Relaxed structures from a DFT study of Gd on Sc's site in Sc2O3 (Ia-3)

They can include metastable forms and reference structures, such as a clean host or a free molecule. Learned potentials proposed many of the starting structures, and made any amorphous part.

A periodic cell (GdO48Sc31), relaxed in r2SCAN:
80
Lattice="0 0 -9.8336 0 9.8336 0 9.8336 0 0" pbc="T T T"
Sc 7.361 7.01 -9.817
Sc 2.498 7.683 -9.821
O 3.496 1.28 -8.899
O 6.291 3.636 -8.897
O 1.395 6.173 -8.891
O 8.356 8.498 -8.79
O 0.935 3.496 -8.555
O 8.785 1.474 -8.499
O 5.844 6.297 -8.538
O 4.009 8.432 -8.545
O 6.172 0.943 -8.44
O 3.625 3.979 -8.448
O 8.539 5.825 -8.439
O 1.335 8.786 -8.359
Sc 4.898 2.454 -7.729
Sc 9.816 7.335 -7.686
Sc 2.106 4.9 -7.381
Sc 7.012 4.911 -7.372
Sc 2.823 9.813 -7.365
Sc 7.68 0.015 -7.337
Sc 9.813 2.472 -7.011
Sc 4.923 7.369 -7.018
O 1.281 0.935 -6.34
O 8.534 3.988 -6.302
O 3.627 5.848 -6.316
O 6.197 8.894 -6.295
O 3.979 1.386 -6.21
O 5.846 3.52 -6.208
O 0.938 6.293 -6.201
O 8.889 8.437 -6.177
O 1.386 3.625 -5.857
O 8.433 1.293 -5.828
O 6.312 6.205 -5.848
O 3.535 8.535 -5.849
Sc -0.001 0 -4.92
Sc 4.916 0 -4.919
Sc 2.454 2.106 -4.937
Sc 7.368 2.819 -4.913
Sc 4.914 4.916 -4.918
Sc 9.832 4.917 -4.92
Sc 2.464 7.014 -4.925
Sc 7.378 7.727 -4.903
O 6.297 1.298 -3.989
O 3.516 3.628 -3.99
O 8.444 6.207 -3.981
O 1.397 8.541 -4.013
O 0.943 1.396 -3.662
O 8.894 3.539 -3.639
O 3.986 6.313 -3.631
O 5.854 8.446 -3.627
O 3.634 0.939 -3.542
O 6.204 3.985 -3.522
O 1.296 5.845 -3.538
O 8.552 8.897 -3.499
Sc 4.908 2.464 -2.823
Sc 0.018 7.362 -2.825
Sc 7.011 0.019 -2.473
Sc 2.819 4.924 -2.467
Sc 7.726 4.931 -2.457
Sc 2.15 9.815 -2.502
Sc 0.015 2.499 -2.155
Sc 4.932 7.379 -2.109
O 8.497 1.048 -1.477
O 1.291 4.007 -1.402
O 6.207 5.854 -1.391
O 3.658 8.89 -1.397
O 5.822 1.4 -1.294
O 3.986 3.535 -1.301
O 8.894 6.336 -1.283
O 1.045 8.358 -1.339
O 1.476 1.337 -1.049
O 8.436 3.659 -0.946
O 3.539 6.199 -0.941
O 6.336 8.553 -0.941
Gd 0 0 -0.002
Sc 7.332 2.151 -0.018
Sc 2.472 2.824 -0.02
Sc 0 4.916 -0.003
Sc 4.914 4.917 -0.003
Sc 4.915 9.832 -0.002

A periodic cell (GdO48Sc31, charge +2), relaxed in r2SCAN with forces of up to 0.15 eV/Å left:
80
Lattice="0 0 -9.8336 0 9.8336 0 9.8336 0 0" pbc="T T T"
Sc 7.272 2.181 -9.754
Sc 0.004 4.866 -9.818
Sc 7.403 7.08 -9.812
Sc 2.699 7.554 -9.611
Gd 0.291 0.292 -9.439
O 3.454 1.27 -8.877
O 6.308 3.632 -8.86
O 1.406 6.102 -8.899
O 8.474 8.596 -8.841
O 0.945 3.429 -8.55
O 8.539 5.827 -8.461
O 5.878 6.314 -8.535
O 4.111 8.442 -8.502
O 6.111 0.93 -8.441
O 8.693 1.564 -8.442
O 3.66 3.995 -8.428
O 1.459 8.665 -8.365
Sc 4.882 2.461 -7.682
Sc 9.818 7.306 -7.713
Sc 7.028 4.92 -7.351
Sc 7.653 0.001 -7.347
Sc 2.117 4.876 -7.349
Sc 2.883 9.8 -7.304
Sc 9.791 2.523 -6.951
Sc 4.946 7.333 -6.972
O 1.258 0.912 -6.443
O 8.534 4.018 -6.267
O 3.62 5.842 -6.298
O 6.192 8.882 -6.286
O 3.98 1.376 -6.183
O 5.854 3.506 -6.191
O 0.944 6.294 -6.194
O 8.889 8.421 -6.235
O 8.435 1.279 -5.824
O 1.387 3.626 -5.832
O 6.305 6.174 -5.844
O 3.536 8.526 -5.808
Sc 7.359 7.71 -4.958
Sc 9.823 9.813 -4.97
Sc 2.475 2.125 -4.947
Sc 7.374 2.801 -4.903
Sc 0.011 4.937 -4.896
Sc 4.916 4.897 -4.909
Sc 2.447 7.014 -4.889
Sc 4.922 9.822 -4.896
O 6.31 1.27 -3.971
O 3.529 3.608 -3.971
O 8.425 6.209 -3.956
O 1.367 8.523 -3.915
O 0.961 1.412 -3.73
O 8.453 8.881 -3.675
O 8.915 3.535 -3.636
O 3.978 6.29 -3.617
O 5.82 8.423 -3.613
O 3.645 0.932 -3.506
O 6.221 3.973 -3.51
O 1.275 5.874 -3.498
Sc 9.709 7.39 -2.869
Sc 4.948 2.46 -2.809
Sc 2.111 0.073 -2.534
Sc 2.824 4.918 -2.473
Sc 6.998 9.757 -2.522
Sc 7.739 4.891 -2.446
Sc 0.132 2.532 -2.199
Sc 4.903 7.342 -2.1
O 8.9 0.56 -1.591
O 0.023 9.231 -1.626
O 1.313 4.028 -1.397
O 6.255 5.871 -1.384
O 5.977 1.371 -1.309
O 4.05 3.523 -1.29
O 8.959 6.325 -1.271
O 3.384 8.796 -1.304
O 1.569 1.424 -1.071
O 8.481 3.475 -0.989
O 3.583 6.145 -0.92
O 6.24 8.546 -0.947
Sc 4.883 0.033 -0.017
Sc 2.537 2.88 -0.012
Sc 4.982 4.915 -0.002

A periodic cell (GdO48Sc31), relaxed in r2SCAN:
80
Lattice="0 0 -9.8336 0 9.8336 0 9.8336 0 0" pbc="T T T"
O 3.6 1.335 -8.975
O 6.318 3.625 -8.899
O 1.39 6.177 -8.907
O 8.396 8.532 -8.897
O 4.006 8.352 -8.61
O 8.899 1.384 -8.549
O 0.941 3.51 -8.542
O 8.543 5.836 -8.454
O 5.869 6.292 -8.546
O 1.201 8.82 -8.521
O 6.207 0.929 -8.441
O 3.632 3.99 -8.444
Sc 4.938 2.478 -7.734
Sc 9.803 7.35 -7.739
Sc 2.109 4.917 -7.376
Sc 7.022 4.92 -7.378
Gd 2.776 9.832 -7.379
Sc 7.723 9.832 -7.376
Sc 9.802 2.484 -7.016
Sc 4.94 7.357 -7.022
O 8.542 4 -6.302
O 3.633 5.846 -6.309
O 6.206 8.902 -6.314
O 1.202 1.014 -6.237
O 5.869 3.544 -6.211
O 0.942 6.326 -6.212
O 8.901 8.447 -6.205
O 4.005 1.479 -6.147
O 8.396 1.302 -5.857
O 6.317 6.21 -5.853
O 1.39 3.656 -5.846
O 3.6 8.497 -5.78
Sc 4.938 0.018 -4.892
Sc 9.794 0.027 -4.892
Sc 2.444 2.144 -4.881
Sc 7.371 2.825 -4.912
Sc 0.003 4.929 -4.917
Sc 4.918 4.917 -4.918
Sc 2.466 7.012 -4.906
Sc 7.375 7.736 -4.921
O 6.32 1.3 -3.965
O 3.524 3.64 -3.971
O 8.435 6.211 -3.986
O 1.384 8.556 -4.008
O 0.932 1.4 -3.594
O 8.902 3.529 -3.626
O 3.987 6.303 -3.625
O 5.859 8.446 -3.628
O 3.624 0.948 -3.508
O 6.207 3.983 -3.522
O 1.291 5.857 -3.521
O 8.536 8.897 -3.518
Sc 4.919 2.462 -2.807
Sc 9.832 7.376 -2.827
Sc 2.1 0 -2.46
Sc 7.022 0.001 -2.46
Sc 2.815 4.916 -2.461
Sc 7.733 4.916 -2.461
Sc 9.83 2.459 -2.094
Sc 4.92 7.371 -2.115
O 8.534 0.941 -1.403
O 1.292 3.973 -1.4
O 6.206 5.847 -1.4
O 3.625 8.884 -1.412
O 5.858 1.389 -1.294
O 3.986 3.529 -1.296
O 8.901 6.304 -1.297
O 0.931 8.435 -1.328
O 3.525 6.193 -0.951
O 6.32 8.535 -0.957
O 1.383 1.28 -0.912
O 8.435 3.623 -0.936
Sc 7.373 2.099 0.001
Sc 2.467 2.822 -0.013
Sc 0.002 4.905 -0.005
Sc 4.919 4.916 -0.004
Sc 7.371 7.01 -0.012
Sc 2.443 7.69 -0.043
Sc 4.937 9.817 -0.025
Sc 9.796 9.808 -0.031

A periodic cell (GdO48Sc31, charge +2), relaxed in r2SCAN with forces of up to 0.18 eV/Å left:
80
Lattice="0 0 -9.8336 0 9.8336 0 9.8336 0 0" pbc="T T T"
O 3.627 1.352 -9.006
O 6.319 3.634 -8.898
O 8.447 8.531 -8.896
O 1.376 6.351 -8.84
O 8.829 1.44 -8.594
O 0.939 3.573 -8.57
O 3.958 8.325 -8.636
O 3.631 4.008 -8.454
O 5.874 6.303 -8.542
O 6.188 0.924 -8.435
O 8.544 5.83 -8.439
O 0.9 9.325 -7.942
Sc 4.95 2.511 -7.743
Sc 9.722 7.294 -7.638
Gd 2.985 0 -7.377
Sc 2.115 4.917 -7.375
Sc 7.017 4.918 -7.376
Sc 7.715 9.832 -7.376
Sc 9.72 2.539 -7.114
Sc 4.949 7.324 -7.011
O 0.891 0.493 -6.811
O 8.545 4.005 -6.315
O 3.631 5.829 -6.296
O 6.187 8.909 -6.316
O 5.875 3.533 -6.21
O 0.939 6.261 -6.18
O 8.827 8.39 -6.158
O 3.961 1.509 -6.117
O 8.446 1.302 -5.857
O 1.376 3.48 -5.911
O 6.317 6.201 -5.853
O 3.624 8.484 -5.746
Sc 4.966 0.002 -4.854
Sc 7.382 2.81 -4.914
Sc 0.011 4.891 -4.893
Sc 4.949 4.924 -4.913
Sc 2.48 6.999 -4.887
Sc 7.359 7.693 -4.898
Sc 9.737 9.773 -4.852
Sc 2.556 2.223 -4.788
O 6.343 1.291 -3.963
O 3.552 3.662 -3.951
O 8.469 6.193 -3.975
O 1.383 8.538 -3.962
O 0.959 1.379 -3.73
O 8.909 3.513 -3.633
O 4.004 6.3 -3.626
O 5.878 8.45 -3.62
O 3.659 0.971 -3.465
O 6.226 3.982 -3.523
O 1.306 5.84 -3.507
O 8.55 8.871 -3.491
Sc 4.968 2.472 -2.779
Sc 0.017 7.349 -2.787
Sc 2.127 0 -2.459
Sc 7.036 0.001 -2.459
Sc 2.833 4.916 -2.459
Sc 7.739 4.915 -2.46
Sc 0.016 2.483 -2.131
Sc 4.969 7.362 -2.139
O 3.659 8.864 -1.452
O 8.55 0.963 -1.425
O 1.306 3.99 -1.41
O 6.226 5.849 -1.397
O 5.878 1.386 -1.297
O 4.005 3.533 -1.292
O 8.908 6.317 -1.286
O 0.959 8.454 -1.189
O 1.383 1.296 -0.954
O 3.553 6.172 -0.969
O 6.343 8.543 -0.954
O 8.469 3.638 -0.944
Sc 9.738 0.058 -0.068
Sc 2.554 7.609 -0.132
Sc 4.967 9.832 -0.065
Sc 7.359 2.141 -0.019
Sc 2.481 2.835 -0.029
Sc 0.011 4.941 -0.025
Sc 4.949 4.91 -0.005
Sc 7.382 7.024 -0.006

A periodic cell (GdO48Sc31, charge +2), relaxed in r2SCAN with forces of up to 0.12 eV/Å left:
80
Lattice="0 0 -9.8336 0 9.8336 0 9.8336 0 0" pbc="T T T"
Sc 7.409 2.118 -9.828
O 3.616 1.241 -8.977
O 6.304 3.718 -8.884
O 1.34 6.129 -8.92
O 8.444 8.539 -8.914
O 5.351 6.851 -8.776
O 4.329 7.964 -8.718
O 8.917 1.37 -8.554
O 1.305 8.746 -8.554
O 6.224 0.94 -8.463
O 0.937 3.48 -8.549
O 3.63 3.941 -8.462
O 8.394 5.875 -8.482
Sc 4.946 2.456 -7.725
Sc 9.796 7.321 -7.746
Sc 2.109 4.878 -7.382
Gd 2.799 9.79 -7.363
Sc 7.735 9.822 -7.383
Sc 7.127 4.78 -7.297
Sc 0.014 2.427 -7.026
Sc 4.955 7.319 -6.789
O 1.263 0.949 -6.276
O 8.588 3.934 -6.304
O 3.643 5.787 -6.287
O 6.224 8.888 -6.291
O 4.021 1.445 -6.153
O 5.911 3.463 -6.188
O 0.94 6.278 -6.229
O 8.921 8.43 -6.225
O 8.441 1.263 -5.862
O 1.412 3.608 -5.854
O 6.369 6.146 -5.937
O 3.605 8.473 -5.776
Sc 4.968 0.015 -4.872
Sc 2.467 2.109 -4.883
Sc 7.408 2.759 -4.884
Sc 4.93 4.839 -4.909
Sc 0.03 4.883 -4.908
Sc 2.454 6.964 -4.904
Sc 7.425 7.707 -4.928
Sc -0.001 9.821 -4.903
O 6.34 1.272 -3.958
O 3.549 3.597 -3.975
O 8.443 6.174 -3.999
O 1.408 8.519 -4.013
O 0.956 1.366 -3.614
O 8.912 3.502 -3.624
O 4.007 6.261 -3.647
O 5.884 8.403 -3.647
O 3.652 0.916 -3.496
O 6.217 3.954 -3.513
O 1.294 5.82 -3.53
O 8.562 8.865 -3.545
Sc 0.009 7.345 -2.857
Sc 4.94 2.435 -2.813
Sc 2.789 4.864 -2.49
Sc 7.729 4.891 -2.466
Sc 2.124 9.806 -2.47
Sc 7.078 9.821 -2.49
Sc 0.013 2.431 -2.115
Sc 4.926 7.344 -2.132
O 8.557 0.928 -1.391
O 1.285 3.943 -1.385
O 3.626 8.843 -1.359
O 5.899 1.398 -1.298
O 3.979 3.487 -1.298
O 6.212 5.837 -1.348
O 8.913 6.297 -1.312
O 0.919 8.405 -1.349
O 8.434 3.609 -0.952
O 3.486 6.137 -1.013
O 6.352 8.554 -1.017
O 1.403 1.243 -0.932
Sc 5.008 0.037 -0.113
Sc 4.846 4.854 -0.076
Sc 7.442 7.075 -0.113
Sc 2.351 7.587 -0.147
Sc 2.448 2.765 -0.013
Sc 9.81 4.858 -0.007
Sc 9.827 9.806 -0.029

A periodic cell (GdO96Sc63), relaxed in r2SCAN:
160
Lattice="-9.8336 -9.8336 0 -9.8336 0 -9.8336 0 -9.8336 -9.8336" pbc="T T T"
O -11.273 -11.13 -18.729
O -13.821 -13.357 -18.378
O -16.039 -15.678 -18.274
Sc -12.646 -14.746 -17.207
Sc -11.953 -9.832 -17.209
Sc -14.756 -12.289 -16.858
Sc -9.871 -7.35 -16.852
O -16.041 -13.811 -16.143
O -13.469 -10.772 -16.143
O -8.635 -8.822 -16.069
O -15.664 -18.185 -15.977
O -13.793 -16.127 -16.041
O -10.774 -11.217 -16.036
O -18.282 -16.015 -15.679
O -13.357 -13.455 -15.69
O -11.272 -8.536 -15.688
Sc -14.748 -14.746 -14.752
Sc -17.21 -12.641 -14.752
Sc -12.297 -11.939 -14.753
Sc -14.729 -19.649 -14.725
Sc -12.284 -16.848 -14.749
Sc -9.875 -9.81 -14.719
Sc -7.393 -7.689 -14.708
O -13.343 -18.369 -13.799
O -16.143 -16.025 -13.797
O -11.227 -13.459 -13.815
O -8.449 -11.115 -13.824
O -13.365 -8.543 -13.811
O -10.766 -16.139 -13.459
O -15.69 -13.354 -13.465
O -13.817 -11.227 -13.467
O -10.775 -6.309 -13.458
O -13.459 -15.684 -13.358
O -18.381 -13.81 -13.355
O -8.545 -13.811 -13.352
O -8.904 -8.439 -13.428
O -11.135 -10.777 -13.345
O -6.208 -8.886 -13.338
Sc -14.745 -17.203 -12.635
Sc -9.834 -12.29 -12.646
Sc -16.861 -14.75 -12.291
Sc -11.936 -14.75 -12.292
Sc -12.648 -9.832 -12.296
Sc -7.731 -9.835 -12.287
Sc -2.815 -9.835 -12.289
Sc -11.942 -4.916 -12.292
Sc -9.833 -17.211 -11.939
Sc -14.745 -12.299 -11.949
Sc -4.923 -12.289 -11.941
Sc -9.84 -7.375 -11.928
O -11.135 -18.724 -11.239
O -8.544 -15.691 -11.231
O -13.459 -13.818 -11.227
O -18.736 -11.231 -11.156
O -16.04 -10.782 -11.246
O -6.21 -10.773 -11.226
O -11.125 -8.898 -11.225
O -8.546 -5.858 -11.227
O -10.766 -13.36 -11.124
O -8.898 -11.229 -11.124
O -13.806 -8.446 -11.129
O -3.982 -8.442 -11.118
O -5.854 -6.313 -11.119
O -10.775 -3.522 -11.125
O -11.226 -16.041 -10.77
O -16.141 -13.476 -10.785
O -6.315 -13.46 -10.77
O -13.343 -11.131 -10.786
O -3.531 -11.124 -10.774
O -8.443 -8.549 -10.759
O -11.236 -6.208 -10.771
Sc -17.225 -11.977 -9.873
Sc -14.729 -9.851 -9.859
Sc -7.369 -16.846 -9.85
Sc -9.831 -14.753 -9.833
Sc -4.921 -14.745 -9.834
Sc -12.285 -12.651 -9.834
Sc -7.379 -11.941 -9.832
Sc -9.837 -9.836 -9.832
Sc -4.922 -9.835 -9.833
Sc -12.294 -7.732 -9.834
Sc -2.463 -7.728 -9.833
Sc -7.375 -7.027 -9.833
Sc -9.839 -4.926 -9.838
Sc -4.914 -4.922 -9.832
Sc -12.308 -2.817 -9.84
O -16.067 -8.498 -8.974
O -8.442 -13.464 -8.895
O -11.23 -11.126 -8.894
O -6.315 -8.546 -8.893
O -13.354 -6.203 -8.898
O -3.523 -6.212 -8.895
O -8.449 -3.653 -8.905
O -15.665 -11.313 -8.606
O -8.893 -16.151 -8.542
O -13.794 -13.375 -8.544
O -5.861 -11.226 -8.544
O -10.772 -8.439 -8.545
O -0.941 -8.449 -8.547
O -8.897 -6.318 -8.546
O -11.136 -3.991 -8.453
O -8.634 -1.012 -8.515
O -11.117 -13.82 -8.441
O -8.549 -10.774 -8.44
O -13.459 -8.903 -8.438
O -3.636 -8.895 -8.441
O -6.206 -5.854 -8.441
Sc -9.836 -12.294 -7.726
Sc -14.729 -7.353 -7.731
Sc -4.922 -7.377 -7.726
Sc -9.872 -2.483 -7.732
Sc -7.729 -14.748 -7.372
Gd -16.892 -9.832 -7.376
Sc -11.937 -9.832 -7.375
Sc -7.029 -9.833 -7.374
Sc -7.728 -4.919 -7.379
Sc -2.812 -4.921 -7.378
Sc -9.835 -7.373 -7.024
Sc -4.895 -2.48 -7.02
O -13.458 -10.763 -6.312
O -8.549 -8.893 -6.31
O -11.116 -5.845 -6.311
O -1.3 -5.841 -6.299
O -6.206 -3.987 -6.309
O -8.898 -13.35 -6.205
O -10.772 -11.225 -6.205
O -5.859 -8.438 -6.205
O -3.985 -6.31 -6.207
O -8.892 -3.517 -6.209
O -6.314 -11.12 -5.856
O -11.229 -8.538 -5.856
O -8.44 -6.203 -5.855
O -3.52 -3.63 -5.854
O -6.235 -1.333 -5.777
Sc -12.294 -11.934 -4.918
Sc -9.837 -9.83 -4.918
Sc -4.922 -9.832 -4.918
Sc -7.379 -7.726 -4.917
Sc -2.474 -7.016 -4.91
Sc -9.831 -4.914 -4.918
Sc -4.921 -4.922 -4.916
Sc -0.005 -4.907 -4.912
Sc -7.37 -2.821 -4.901
O -8.444 -11.12 -3.991
O -6.315 -6.207 -3.979
O -1.403 -3.625 -3.98
O -8.898 -8.44 -3.627
O -5.852 -3.534 -3.621
O -3.975 -1.389 -3.623
O -11.125 -10.768 -3.526
O -6.211 -8.894 -3.525
O -3.634 -5.855 -3.519
Sc -9.841 -12.292 -2.823
Sc -4.922 -7.378 -2.809
Sc -7.73 -9.835 -2.464
Sc -7.022 -4.917 -2.458
O -3.635 -3.98 -1.398
O -5.851 -6.298 -1.296
O -8.448 -8.553 -0.926
Sc -0.04 -0.024 -0.032

A periodic cell (GdO96Sc63, charge +2), relaxed in r2SCAN:
160
Lattice="-9.8336 -9.8336 0 -9.8336 0 -9.8336 0 -9.8336 -9.8336" pbc="T T T"
O -11.238 -11.12 -18.733
O -13.824 -13.36 -18.388
O -16.052 -15.715 -18.275
Sc -12.65 -14.743 -17.213
Sc -11.954 -9.825 -17.218
Sc -14.762 -12.284 -16.878
Sc -9.843 -7.376 -16.862
O -16.054 -13.803 -16.168
O -13.47 -10.765 -16.167
O -10.764 -11.219 -16.056
O -8.591 -8.855 -16.111
O -15.656 -18.202 -15.978
O -13.802 -16.131 -16.048
O -18.277 -16.028 -15.69
O -13.366 -13.454 -15.703
O -11.241 -8.547 -15.691
Sc -12.292 -16.839 -14.752
Sc -14.758 -14.735 -14.773
Sc -9.847 -14.748 -14.752
Sc -17.221 -12.627 -14.78
Sc -12.3 -11.943 -14.778
Sc -14.72 -19.618 -14.685
Sc -19.654 -14.748 -14.74
Sc -9.861 -9.83 -14.733
Sc -7.378 -7.689 -14.713
O -13.342 -18.359 -13.781
O -16.14 -16.028 -13.814
O -11.235 -13.453 -13.815
O -8.443 -11.123 -13.826
O -13.374 -8.547 -13.825
O -10.781 -16.128 -13.456
O -15.702 -13.344 -13.493
O -13.818 -11.228 -13.493
O -8.898 -8.44 -13.456
O -10.775 -6.31 -13.465
O -13.472 -15.661 -13.359
O -18.394 -13.806 -13.376
O -11.124 -10.772 -13.372
O -8.554 -13.818 -13.343
O -6.202 -8.873 -13.329
Sc -9.832 -12.281 -12.657
Sc -14.738 -17.192 -12.639
Sc -16.893 -14.763 -12.344
Sc -11.957 -14.738 -12.303
Sc -12.619 -9.816 -12.346
Sc -7.728 -9.834 -12.288
Sc -2.814 -9.829 -12.265
Sc -11.95 -4.915 -12.288
Sc -14.762 -12.286 -11.98
Sc -9.846 -17.199 -11.942
Sc -4.925 -12.288 -11.927
Sc -9.837 -7.377 -11.948
O -11.141 -18.707 -11.219
O -8.564 -15.683 -11.21
O -13.476 -13.793 -11.181
O -18.764 -11.232 -11.179
O -16.057 -10.784 -11.2
O -6.214 -10.77 -11.221
O -11.12 -8.891 -11.235
O -8.556 -5.861 -11.239
O -10.779 -13.33 -11.132
O -8.905 -11.222 -11.128
O -13.79 -8.42 -11.147
O -3.983 -8.415 -11.107
O -5.869 -6.306 -11.126
O -10.775 -3.524 -11.134
O -16.19 -13.489 -10.859
O -13.333 -11.087 -10.857
O -11.249 -16.019 -10.775
O -6.325 -13.465 -10.755
O -3.535 -11.111 -10.758
O -8.442 -8.545 -10.772
O -11.237 -6.206 -10.781
Sc -17.321 -12.042 -9.987
Sc -14.673 -9.772 -9.952
Sc -12.245 -12.554 -9.935
Sc -0.039 -9.839 -9.865
Sc -5.01 -4.944 -9.911
Sc -7.384 -16.859 -9.848
Sc -9.862 -14.751 -9.835
Sc -4.922 -14.753 -9.832
Sc -7.394 -11.94 -9.832
Sc -9.83 -9.819 -9.836
Sc -4.932 -9.818 -9.827
Sc -12.268 -7.717 -9.833
Sc -2.475 -7.69 -9.831
Sc -7.407 -7.029 -9.831
Sc -9.853 -4.935 -9.843
Sc -12.305 -2.81 -9.84
O -16.072 -8.576 -8.979
O -8.506 -13.46 -8.9
O -11.239 -11.093 -8.909
O -6.323 -8.528 -8.89
O -13.358 -6.211 -8.898
O -3.551 -6.072 -8.881
O -8.452 -3.67 -8.917
O -14.323 -12.786 -8.757
O -15.351 -11.674 -8.705
O -5.871 -11.214 -8.552
O -0.939 -8.438 -8.554
O -8.534 -1.048 -8.562
O -8.919 -16.141 -8.548
O -11.291 -13.755 -8.468
O -13.466 -8.921 -8.461
O -10.778 -8.429 -8.543
O -8.905 -6.319 -8.543
O -6.22 -5.827 -8.455
O -11.133 -3.982 -8.452
O -8.564 -10.776 -8.435
O -3.636 -8.831 -8.436
Sc -9.865 -12.276 -7.73
Sc -14.727 -7.361 -7.731
Sc -4.945 -7.355 -7.72
Sc -9.862 -2.488 -7.742
Sc -7.741 -14.747 -7.385
Gd -16.883 -9.845 -7.35
Sc -11.946 -9.816 -7.372
Sc -7.042 -9.825 -7.381
Sc -7.739 -4.923 -7.371
Sc -2.733 -5.02 -7.289
Sc -9.844 -7.367 -7.019
Sc -4.898 -2.482 -6.764
O -13.46 -10.748 -6.267
O -8.559 -8.887 -6.31
O -1.274 -5.874 -6.306
O -11.124 -5.839 -6.308
O -6.207 -4.013 -6.263
O -8.925 -13.357 -6.221
O -10.78 -11.211 -6.207
O -5.872 -8.423 -6.21
O -3.966 -6.34 -6.18
O -8.89 -3.516 -6.212
O -6.32 -11.112 -5.87
O -11.241 -8.531 -5.855
O -8.448 -6.2 -5.851
O -3.487 -3.659 -5.914
O -6.253 -1.334 -5.759
Sc -12.263 -11.914 -4.895
Sc -9.837 -9.816 -4.921
Sc -4.93 -9.835 -4.939
Sc -7.392 -7.726 -4.922
Sc -2.458 -7.055 -4.882
Sc -4.933 -4.971 -4.879
Sc -7.399 -2.851 -4.87
O -8.451 -11.114 -3.997
O -6.322 -6.213 -3.97
O -1.414 -3.632 -3.996
O -8.906 -8.432 -3.624
O -5.844 -3.546 -3.611
O -3.976 -1.392 -3.615
O -11.131 -10.762 -3.523
O -6.214 -8.904 -3.525
O -3.636 -5.871 -3.509
Sc -9.857 -12.297 -2.844
Sc -4.939 -7.378 -2.817
Sc -7.738 -9.823 -2.476
Sc -7.032 -4.917 -2.434
O -3.637 -3.978 -1.393
O -5.869 -6.316 -1.292
O -8.455 -8.553 -0.933

A periodic cell (GdO48Sc31, charge +2), relaxed in HSE06 with forces of up to 0.45 eV/Å left:
80
Lattice="0 0 -9.8336 0 9.8336 0 9.8336 0 0" pbc="T T T"
Sc 7.414 2.111 -9.832
O 3.629 1.249 -8.983
O 6.304 3.721 -8.876
O 1.333 6.126 -8.923
O 8.448 8.535 -8.917
O 5.351 6.852 -8.758
O 4.34 7.951 -8.707
O 1.299 8.731 -8.575
O 6.232 0.947 -8.467
O 8.917 1.362 -8.549
O 0.94 3.484 -8.543
O 3.625 3.943 -8.468
O 8.39 5.873 -8.484
Sc 9.798 7.32 -7.752
Sc 4.946 2.461 -7.73
Sc 2.108 4.879 -7.379
Gd 2.781 9.795 -7.361
Sc 7.739 9.819 -7.381
Sc 7.131 4.78 -7.288
Sc 0.007 2.432 -7.02
Sc 4.957 7.321 -6.775
O 1.25 0.963 -6.259
O 8.585 3.935 -6.298
O 3.64 5.793 -6.277
O 6.233 8.885 -6.283
O 5.915 3.476 -6.192
O 0.945 6.277 -6.23
O 8.921 8.43 -6.23
O 4.023 1.454 -6.15
O 8.441 1.265 -5.86
O 1.407 3.609 -5.855
O 6.364 6.146 -5.936
O 3.612 8.465 -5.773
Sc 4.967 0.011 -4.875
Sc 2.467 2.114 -4.88
Sc 7.405 2.759 -4.885
Sc 4.923 4.838 -4.902
Sc 0.03 4.884 -4.909
Sc 2.457 6.962 -4.898
Sc 7.428 7.713 -4.923
Sc 9.826 9.821 -4.9
O 6.332 1.273 -3.958
O 3.551 3.595 -3.971
O 8.448 6.174 -3.998
O 1.404 8.515 -4.013
O 0.957 1.361 -3.61
O 8.909 3.506 -3.624
O 4.006 6.257 -3.64
O 5.884 8.41 -3.645
O 3.651 0.916 -3.504
O 6.218 3.952 -3.517
O 1.301 5.823 -3.541
O 8.56 8.864 -3.547
Sc 0.007 7.343 -2.864
Sc 4.935 2.435 -2.815
Sc 2.795 4.864 -2.492
Sc 7.73 4.888 -2.467
Sc 2.123 9.809 -2.471
Sc 7.074 9.82 -2.493
Sc 0.012 2.428 -2.114
Sc 4.926 7.348 -2.131
O 8.556 0.926 -1.391
O 1.287 3.939 -1.387
O 0.925 8.405 -1.362
O 3.625 8.843 -1.351
O 5.902 1.395 -1.302
O 3.977 3.493 -1.302
O 6.214 5.841 -1.341
O 8.909 6.291 -1.318
O 8.441 3.604 -0.951
O 3.49 6.135 -1.016
O 6.351 8.556 -1.018
O 1.398 1.247 -0.933
Sc 2.345 7.581 -0.16
Sc 5.016 0.043 -0.116
Sc 4.842 4.848 -0.083
Sc 7.446 7.076 -0.119
Sc 2.447 2.77 -0.017
Sc 9.813 4.855 -0.013
Sc 9.826 9.804 -0.037
